Calculated properties

Formula, Space group, Case, experiment, Method, Remark, Result
Sr2Ge, No. 225, -, Sr2Ge (Pnma): volume = 33.67 Å³/atom (diffraction), r2SCAN+rVV10, -, V/N 37 Å^3/atom
GeOS, Cmc21, -, -, r2SCAN+rVV10, -, theoretical density 3.53 g/cm3; crystal binding energy relative to isolated atoms 4.41 eV atom⁻¹
Ca2PdH4, No. 139, -, -, r2SCAN+rVV10, -, formation energy -0.5 eV atom⁻¹
LaF3, P63/mmc, -, "LaF3 (P-3c1): refractive index = 1.639 (single crystal, at 325 nm, 300 K)", "r2SCAN, of the electrons alone, at long wavelengths", -, n 1.662; birefringence Δn 0.009
HBO2, No. 5, -, "HBO2 (metaborite, cubic, P-43n): density = 2.47 g/cm³", r2SCAN, -, theoretical density 2.53 g/cm3; crystal binding energy relative to isolated atoms 5.50 eV atom⁻¹
ZrBrCl4, No. 5, -, -, r2SCAN, -, vertical energy spacing from the valence band edge to the next band below 0.17 eV; minimum energy separation to the next conduction band for states near the CBM 1.03 eV; minimum splitting between the top two valence bands near the VBM 0.04 eV; limited electron density-of-states effective mass (r2SCAN) 2.41 m_0
ThPI, No. 59, -, -, r2SCAN+D4, -, DOS effective mass of electrons m_de 4.03 m_0; minimum energy separation to the next conduction band for states near the CBM 0.15 eV; effective electron mass m_n* in the direction of lowest mass 0.59 m_0; CB to CB+1 separation ΔE at the CBM k-point 0.22 eV; density of states effective mass of holes m_dh 1.01 m_0; minimum splitting between the top two valence bands near the VBM 0.74 eV
InSnO3F, Amm2, -, -, HSE06, -, calculated lowest direct bandgap 2.82 eV
Zr2Bi, No. 139, -, -, r2SCAN+rVV10, -, "total solar absorptance of a smooth, flat surface 46 %; −Re(ε)/Im(ε) at a wavelength of 532 nm 0.00; reflectivity at 532 nm 45 %; daylight transmittance at a film thickness of 10 nm 32 %"
Li2CuSi, No. 216, "wavelength: 532, thickness: 10", -, PBEsol, -, minimum ħω_p over polarizations 7.01 eV; intermediate-to-maximum principal plasma frequency ratio 1; width of the transparency window above the lowest plasmon 0.52 eV; reflectivity at 532 nm 6 %; −Re(ε)/Im(ε) at a wavelength of 532 nm 0.00; CIELAB lightness 71
Ga5Si11As4, No. 160, -, -, r2SCAN, -, formation energy -0.1 eV atom⁻¹
TbRu2Sb, No. 225, -, -, HSE06, 4f levels left out, calculated lowest direct bandgap 0.27 eV
IrBe3, No. 225, -, -, r2SCAN, -, net magnetization 0.0 μB per atom
Li4MnVO8, No. 216, -, -, HSE06, -, calculated E_gap 1.9 eV
Na2BeSbH, No. 160, -, -, r2SCAN, -, calculated E_gap 1.6 eV
Ru2VGa, No. 63, -, -, r2SCAN, -, "signed spin polarisation of the current (majority +, minority −) 0.0 %; minimum directional plasma frequency 0.98 eV; largest plasma energy ħω_p along any direction 1.23 eV; ρλ figure of merit 91.7 10⁻¹⁶ Ω m²; resistivity × electron MFP, best axis 78.6 10⁻¹⁶ Ω m²; resistivity × electron MFP, worst axis 109.9 10⁻¹⁶ Ω m²"
SrPbTi2O6, No. 107, -, Pb0.5Sr0.5TiO3 (alloy): optical gap = 3.55 eV (film), HSE06, -, calculated E_gap 3.2 eV
spinel CdIn2Se4, -, -, -, HSE06, -, V/N 27 Å^3/atom
RbCuZnI6, No. 3, -, -, "r2SCAN+rVV10 with independent particles and HSE06's gap, at long wavelengths", -, independent-particle birefringence Δn in the long-wavelength limit 1.548; long-wavelength refractive index (IPA) 2.55
BaAcPt2Sb2, No. 164, -, -, r2SCAN, -, "electrical resistivity due to phonon scattering at 300 K in the direction of highest conductivity, calculated with r²SCAN 19.08 uOhm cm; ρ_max/ρ_min over crystal directions in r2SCAN 84.76; ρ_ph(77 K) from Ziman's formula with r2SCAN 5.99 uOhm cm; r2SCAN phonon-limited TCR at 300 K 0.345 % per K; r2SCAN Drude scattering time τ at 300 K 15.3 fs; unscreened plasma frequency ω_p from the r²SCAN functional 3.35 eV"
Cs3ZnH5, No. 140, -, -, HSE06, -, calculated lowest direct bandgap 3.62 eV
Li3In, No. 225, -, -, isotropic Eliashberg theory in PBEsol, -, isotropic Eliashberg T_c 1.0 K
SrGa3, No. 141, "wavelength: 633, thickness: 10", -, r2SCAN+rVV10, -, "metric chroma (C*) 4; total solar absorptance of a smooth, flat surface 42 %; daylight transmittance at a film thickness of 10 nm 19 %; hyperbolic bandwidth 0.14 eV; reflectance contrast between polarisations at 633 nm 1 points"
BaCd2Sb2, P-3m1, -, -, r2SCAN, -, theoretical density 6.14 g/cm3; formation energy ΔE_cp relative to the most competing phases -64 meV atom⁻¹; crystal binding energy relative to isolated atoms 2.55 eV atom⁻¹
NOF, Pnma, -, -, r2SCAN+D4, -, formation energy -0.5 eV atom⁻¹
La4Ga3, No. 220, -, -, r2SCAN, -, V/N 30 Å^3/atom
Ra2SrBr6, No. 71, -, -, r2SCAN+rVV10, -, V/N 38 Å^3/atom
ZnWO4, No. 13, -, -, r2SCAN, -, CBM effective mass 1.54 m_0
LiScSe2, No. 156, -, -, r2SCAN, -, V/N 22 Å^3/atom
Ca2ZnSi3N6, No. 1, -, -, PBE, -, theoretical density 3.66 g/cm3; formation energy ΔE_cp relative to the most competing phases 8 meV atom⁻¹; crystal binding energy relative to isolated atoms 5.24 eV atom⁻¹
Ta2BSe2, No. 164, -, -, optB86b-vdW, -, theoretical density 9.84 g/cm3; density of states at the Fermi level 0.377 per eV per atom
Y2VO4(PO4), No. 119, -, -, r2SCAN, -, formation energy -3.3 eV atom⁻¹